crystal  space group  case  functional  remark  result  observed
(100)-oriented tetragonal ScRuNiSi2 surface  I-4m2, #119  thickness t = 11.5 Å  r²SCAN  -  mean nearest-neighbour distance 2.406 angstrom; z_max − z_min of the slab's atomic positions 9.887 angstrom; closest atom–atom distance 2.238 angstrom  -
hexagonal Rh6BSn4  P6_3/mmc, #194  neutral Sn vacancy (site 1 of 3), 44-atom cell, chemical potentials of the pure elements  r2SCAN-L  doubtful: it includes the strain energy of another functional's geometry  formation enthalpy 3.1 eV  -
(001)-oriented monoclinic Zr2In surface  C2/m, #12  thickness t = 13.8 Å  GGA-PBEsol  -  E_vac − EF 3.8 eV  -
triclinic CdS (cadmium sulphide)  P1, #1  neutral S vacancy (site 2 of 6), cadmium-rich, 36 atoms/cell  HSE06  doubtful: it includes the strain energy of another functional's geometry  formation enthalpy 1.2 eV  -
rhombohedral Be2H4BNO3F2  R3, #146  -  HSE06+D3  -  calculated largest energy gap near the Fermi level 8.004 eV; calculated energy separation between the highest filled and lowest empty states 8.004 eV  Be2H4BNO3F2 (R32): optical gap = 8.12 eV (UV absorption edge)
rhombohedral Co2AuSi4  R-3m, #166  Ge incorporated on the Si sublattice (10-fold site), on 1 of 16 sublattice sites  HSE06  -  energy of substitution 0.8 eV  -
trigonal CaLaAl2Si2  P-3m1, #164  Na incorporated on the Ca sublattice, on 1 of 4 sublattice sites  PET-OMAD-S (machine-learned potential)  -  energy of substitution 1.5 eV  -
Ba5Zn4Ga  P4/mmm  -  PET-MAD-S 1.6 (machine-learned potential)  -  V/N 34 Å³ per atom  -
rhombohedral LiMgH3  R-3, #148  -  PET-OMat-S+D3(BJ) (machine-learned potential)  -  arithmetic mean of the Voigt and Reuss shear moduli 39.25 GPa; Young's modulus (Voigt–Reuss–Hill average) 89.56 GPa; elastic tensor component C11 98.99 GPa; elastic tensor component C12 32.74 GPa; elastic tensor component C13 2.71 GPa; elastic tensor component C33 102.2 GPa  -
monoclinic Mn3FeB4  Pm, #6  Pt incorporated on the Fe sublattice, on 1 of 4 sublattice sites  r²SCAN  -  mean density of states in a window of roughly ±0.4 eV centred on EF 0.385 states/eV per atom; electron spin polarization in an energy window around EF -4.98 %; net spin magnetization integrated over the cell 32.25 μB; highest spin moment of any atom 2.443 μB  -
tetragonal SrHF (strontium hydride fluoride)  P4/nmm, #129  O incorporated on the F sublattice, on 1 of 8 sublattice sites  r2SCAN+rVV10  -  net spin magnetization integrated over the cell 0.969 μB; highest spin moment of any atom 0.156 μB  -
β-Mn3Al9Si  -  -  SOGGA  doubtful: the moment doesn't fit the electron count, so bands are partly filled on this k-mesh  highest spin moment of any atom 1.024 μB  -
La6BiSb3Te2  P-1  Ba substituting for La (next to 1 Bi, 3 Sb and 2 Te), 1 in 18  WC  doubtful: it includes the strain energy of another functional's geometry  energy of substitution 0.1 eV  -
(100)-oriented tetragonal Pt7AlGe2 surface  I4/mmm, #139  thickness t = 7.9 Å  HSE06  -  calculated band gap 0.0 eV  -
namansilite (NaMnSi2O6)  -  (110)-oriented surface, thickness t = 12.6 Å  HISS  -  net magnetization 0.4 μB per atom  -
cubic YMn3Ga4O12  Im-3, #204  -  GGA-PBEsol  not the ground state  B0 212 GPa  -
tetragonal MgSc2Al9  P4/mmm, #123  neutral Al-on-Mg antisite, 48-atom cell, chemical potentials of the pure elements  GGA-PBEsol  -  formation enthalpy 0.2 eV  -
cubic Hf3AuN  Pm-3m, #221  -  GGA-PBEsol  -  mean density of states in a window of roughly ±0.4 eV centred on EF 0.557 states/eV per atom; arithmetic mean of the Voigt and Reuss shear moduli 92.44 GPa; Young's modulus (Voigt–Reuss–Hill average) 238.3 GPa; elastic tensor component C11 356.8 GPa; elastic tensor component C12 103.8 GPa; elastic tensor component C44 74.79 GPa  -
BaTiN2  P4/nmm  neutral H interstitial, 32-atom cell, from the pure elements  SevenNet-l3i5 (machine-learned potential)  -  formation enthalpy 0.2 eV  -
hexagonal Ti3Co2Al3  P-62m, #189  -  HSE06  -  mean density of states in a window of roughly ±0.2 eV centred on EF 0.162 states/eV per atom  -
orthorhombic CoFeNiO4  Imma, #74  Zn incorporated on the Ni sublattice, on 1 of 4 sublattice sites  HSE06  doubtful: the run may have ended in a false, metastable or unconverged electronic or spin state  net spin magnetization integrated over the cell 24 μB  -
orthorhombic TiNb12Al3  Pmmm, #47  neutral Al-on-Nb antisite (site 4 of 5), 32-atom cell, chemical potentials of the pure elements  r²SCAN  -  formation enthalpy -0.2 eV  -
(010)-oriented orthorhombic Ba2SeTe surface  Pmmn, #59  thickness t = 6.8 Å  r²SCAN  -  surface formation energy 0.3 J/m2  -
triclinic TaNb3O10  P1, #1  neutral Nb vacancy (site 1 of 3), 28-atom supercell  HSE06  -  calculated largest energy gap near the Fermi level 3.897 eV; calculated energy separation between the highest filled and lowest empty states 3.897 eV; net spin magnetization integrated over the cell 1 μB; highest spin moment of any atom 0.410 μB  -